Computed values

[r2SCAN+rVV10] Ga2TeSe (space group Pnma): computed minimum direct energy gap = 0.970 eV; vs experiment: GaTe0.5Se0.5 (alloy, monoclinic, C2/m): band gap = 1.8 eV (nanostructure, photoluminescence)
[PET-MAD-S 1.6 (machine-learned potential)] rubidium calcium chloride (RbCaCl3) (space group P4/mbm), (101) surface, 8.7 Å thick film: surface formation energy = 0.36 J/m2
[DFT-r2SCAN] (10-10)-oriented In2AlAs3 surface (space group P6_3mc), 7.3 Å thick film: surface formation energy = 0.53 J/m2
[DFT-HSE06] CaMn2Bi2 (space group P21/m), (010) surface, 6.1 Å film (remark: not the ground state; doubtful: it includes the strain energy of another functional's geometry): surface formation energy = 0.69 J/m2
[DFT-r2SCAN] (110)-oriented ScHfCo2 surface (space group P4/mmm), 8.8 Å thick film: density of electronic states g(E) within roughly 0.2 eV on either side of the Fermi level = 0.588 states/eV per atom, near-EF spin polarization = -5.37 %, maximum local spin moment = 1.320 μB
[DFT-HSE06] Al8P2As3Sb3 (space group Cm), neutral Al vacancy (site 1 of 8), 32-atom cell: computed max. energy gap near EF = 0.676 eV, computed energy separation between the highest filled and lowest empty states = 0.000 eV
[MACE-MPA-0 (machine-learned potential)] (010)-oriented NaBi2NbO6 surface (space group P2_1/c), 12.1 Å thick film: surface formation energy = 0.45 J/m2
[DFT-r2SCAN] Zr2WGe2 (space group P4/mbm), Ta substituting for Zr, 1 of 12 replaced: a = 6.802 Å, cell length c = 3.805 Å, average nearest-neighbor distance at the 6-coordinate dopant site = 2.748 Å, relative variation of the volume per atom = -0.926 %
[DFT-HSE06] RbK2H2F (space group I4/mmm), (110) surface, 11.2 Å film: surface formation energy = 0.14 J/m2
[PET-OMAD-S (machine-learned potential)] TaRu2Ge (space group I4/mmm): elastic stiffness constant C44 = 94.83 GPa, Poisson's ratio from the Hill-averaged bulk and shear moduli = 0.339, polycrystalline longitudinal sound velocity = 5.277 km s⁻¹, shear sound speed (polycrystalline) = 2.602 km s⁻¹, elastic-constant Debye temperature TD = 357.3 K
[DFT-HSE06] (110)-oriented Nb6CP2 surface (space group C2/m), 12.7 Å thick film: work function φ = 3.61 eV
[MACE-MPA-0 (machine-learned potential)] Co2MoSi3 (space group R3m) (remark: without LO-TO splitting): highest optical phonon frequency at Γ = 331 cm⁻¹
[DFT-r2SCAN] (110)-oriented Nb2WCrC2 surface (space group P4mm), 6.7 Å thick film: average nearest-neighbor distance = 2.062 Å, slab thickness between the outermost nuclei = 4.742 Å, smallest interatomic separation = 1.923 Å
[DFT-r2SCAN] (11-20)-oriented LaIrAl2 surface (space group R3m), 10.9 Å thick film: average nearest-neighbor distance = 2.603 Å, slab thickness between the outermost nuclei = 8.998 Å, smallest interatomic separation = 2.479 Å
[N12-SX] (100)-oriented Sc3AuO6 surface (space group P-1), 6.4 Å thick film: ionization energy = 6.78 eV
[DFT-PBEsol] HfFe5 (space group F-43m), neutral C interstitial, 24-atom cell, Fe-rich: formation energy = 0.71 eV
[DFT-r2SCAN] HfTiNi4 (space group F-43m), Cu substituting for Ni, 1 of 16 replaced: density of electronic states g(E) within roughly 0.4 eV on either side of the Fermi level = 0.972 states/eV per atom
[DFT-r2SCAN] Sr2Au4AgGa3 (space group C222), neutral Ag antisite on the Ga site (4-fold site), 30-atom simulation cell: mean radial shift ⟨Δr⟩ of the defect's first neighbours (negative if inward) = 0.178 Å, maximum change in position of a host atom = 0.215 Å
[DFT-PBEsol] thallium cobalt trichloride (TlCoCl3) (space group P6_3/mmc), neutral Tl antisite on the Co site, 30-atom simulation cell: density of electronic states g(E) within roughly 0.4 eV on either side of the Fermi level = 0.579 states/eV per atom, near-EF spin polarization = -73.91 %, net spin magnetisation per cell = 14 μB, maximum local spin moment = 2.362 μB
[DFT-PBEsol] (110)-oriented BaCd surface (space group Pm-3m), 8.8 Å thick film: work function φ = 2.60 eV
[DFT-HSE06] elpasolite Rb2NaInF6, Li substituting for Na, 1 of 4 replaced: computed max. energy gap near EF = 7.702 eV, computed energy separation between the highest filled and lowest empty states = 7.702 eV
[DFT-PBEsol] Ti3CrN4 (space group R-3m), neutral Ti antisite on the Cr site, 32-atom simulation cell: mean radial shift ⟨Δr⟩ of the defect's first neighbours (negative if inward) = 0.028 Å, maximum change in position of a host atom = 0.046 Å
[DFT (LDA)] NaCrSe2 (space group R3m), (11-20) surface, 9.3 Å film: maximum local spin moment = 3.420 μB
[DFT-PBEsol] VFe4Ga3 (space group I4/mmm), Zn substituting for Ga (site 2 of 2), 1 of 15 replaced: substitutional energy = 0.75 eV
[DFT (LDA)] theta-TaN (space group P-6m2): density of electronic states g(E) within roughly 0.2 eV on either side of the Fermi level = 0.038 states/eV per atom
[PET-OMat-S (machine-learned potential)] Cd3ZnS3Te (space group P1), In substituting for Cd (site 2 of 6), 1 of 12 replaced: substitutional energy = 0.44 eV
[r2SCAN+SOC] ZrInTe (space group I4/mmm): density of electronic states g(E) within roughly 0.2 eV on either side of the Fermi level = 0.430 states/eV per atom
[MS-B86bl] In6N3PAs2 (space group Cm), O substituting for N (site 2 of 3), 1 of 9 replaced (remark: doubtful: it includes the strain energy of another functional's geometry): substitutional energy = -2.62 eV
[rVV10] InSbSe (space group Pm): direction-averaged hole mass mh (harmonic mean) = 0.503 m0, Voigt–Reuss–Hill shear modulus = 9.61 GPa, Young's modulus (Voigt–Reuss–Hill average) = 25.20 GPa, Poisson's ratio from the Hill-averaged bulk and shear moduli = 0.311
[DFT-PBEsol] Zr3MoC2N2 (space group P1), neutral C vacancy (next to 1 Mo and 5 Zr), 32-atom simulation cell: density of electronic states g(E) within roughly 0.4 eV on either side of the Fermi level = 0.369 states/eV per atom
[PET-OMat-S (machine-learned potential)] (101)-oriented Sc3PdNi2 surface (space group P4/mmm), 12.0 Å thick film: surface formation energy = 1.52 J/m2
[r2SCAN+rVV10] (010)-oriented Mn2HfWO8 surface (space group Cmmm), 10.5 Å thick film (remark: not the ground state): maximum local spin moment = 3.469 μB